{"formula": "SSeSn", "case": "ultrathin sheet", "xc": "HSE06@PBE", "remark": "doubtful", "ionization potential (IP) [eV]": 6.88}
{"formula": "ZnO (zinc oxide)", "case": "+1% strain applied along the [1-100] axis", "xc": "PW91", "remark": "without LO-TO splitting", "highest Γ-point phonon frequency [1/cm]": 535, "experiment": "ZnO (P63mc): highest zone-centre phonon 552 cm⁻¹ (the silent B1 mode, at 10 K, by inelastic neutron scattering, on a single crystal)"}
{"formula": "CuGaS2 (copper gallium sulfide)", "sg": "R3m", "xc": "RPBE", "density of states N(E) averaged over approximately EF ± 0.2 eV [states/eV per atom]": 0.140}
{"formula": "In3AlO6 (indium aluminum oxide)", "sg": "R3", "case": "(0001)-plane biaxial strain: +1.6%", "xc": "LAK", "theoretical direct gap Eg,dir [eV]": 2.845}
{"formula": "K2ReI6", "sg": "Fm-3m", "xc": "DFT-PBE", "remark": "not the ground state; doubtful", "largest on-site spin moment [μB]": 2.316}
{"formula": "Na4Ag4Se2TeS", "sg": "I4mm", "case": "+1.6% uniaxial strain along [100]", "xc": "DFT (LDA)", "V/N [Å3/atom]": 20.7}
{"formula": "C7GePb8", "sg": "P3m1", "xc": "rev-vdW-DF2", "E_f [eV atom⁻¹]": 1.35}
{"formula": "Al4TiC4", "sg": "P-3m1", "case": "+1% uniaxial strain along [1-100]", "xc": "DFT-PBE", "theoretical energy band gap [eV]": 0.00}
{"formula": "SiSn", "sg": "P63mc", "xc": "PET-OMAD-S (machine-learned potential)", "V/N [Å3/atom]": 26.9}
{"formula": "intermetallic NiAuMg2", "sg": "P4/mmm", "case": "(110)-plane biaxial strain: -0.5%", "xc": "revPBE", "V/N [Å3/atom]": 16.6}
{"formula": "Pt3SSe4Te", "case": "ultrathin sheet, +0.8% uniaxial strain along the shortest lattice vector", "xc": "DFT-PBE", "remark": "doubtful", "ionization potential (IP) [eV]": 5.75}
{"formula": "O10SbTa3", "sg": "Pmm2", "xc": "DFT-PBEsol", "V/N [Å3/atom]": 13.8}
{"formula": "Li6In5Sn", "sg": "P3m1", "xc": "SevenNet-0 (machine-learned potential)", "V/N [Å3/atom]": 20.9}
{"formula": "Hf2S4Se2V", "case": "ultrathin sheet", "xc": "DFT-PBE", "total magnetic moment per atom [Bohr magnetons per atom]": 0.12}
{"formula": "BrCoS", "sg": "Pmmn", "xc": "rev-vdW-DF2", "V/N [Å3/atom]": 19.5}
{"formula": "HfTiNbN3", "sg": "P3m1", "case": "-0.8% biaxial strain in the (0001) plane", "xc": "optB88-vdW", "theoretical energy band gap [eV]": 0.00}
{"formula": "intermetallic IrCoAl2", "sg": "P4/mmm", "xc": "WC", "total magnetic moment per atom [Bohr magnetons per atom]": 0.05}
{"formula": "ScGaO3 (scandium gallium oxide)", "sg": "C2/m", "xc": "DFT-PBEsol", "remark": "doubtful", "hole effective mass (harmonic mean over directions) [m_0]": 2.086}
{"formula": "Nb2Se3Te", "sg": "P3m1", "xc": "PW91", "remark": "doubtful: it includes the strain energy of another functional's geometry", "E_f [eV atom⁻¹]": -0.76}
{"formula": "GePt2Si", "sg": "Pmn21", "xc": "MACE-MPA-0 (machine-learned potential)", "lowest zone-center optical phonon frequency (negative if imaginary) [1/cm]": 25.15}
{"formula": "VReSe4 (vanadium rhenium selenide)", "case": "ultrathin sheet, constrained to the VReS4 lattice", "xc": "GLLB-SC", "hole effective mass (harmonic mean over directions) [m_0]": 1.170}
{"formula": "VCoSi", "sg": "F-43m", "case": "+1% biaxial strain in the (001) plane", "xc": "DFT-r2SCAN", "V/N [Å3/atom]": 13.1, "experiment": "unstrained VCoSi (Pnma): volume 12.23 Å³/atom (293 K, diffraction)"}
{"formula": "Bi4GeSe8Sn", "sg": "C2/m", "xc": "rev-vdW-DF2", "crystal density [g cm⁻³]": 7.062, "mean NN distance [Å]": 2.875, "lattice constant a [Å]": 26.13, "lattice parameter b [Å]": 4.157, "lattice parameter c [Å]": 7.214, "interaxial angle β in the conventional cell [°]": 95.36}
{"formula": "Pb2SSeTe2Zn2", "sg": "P3m1", "xc": "GLLB-SC", "hole effective mass (harmonic mean over directions) [m_0]": 0.532}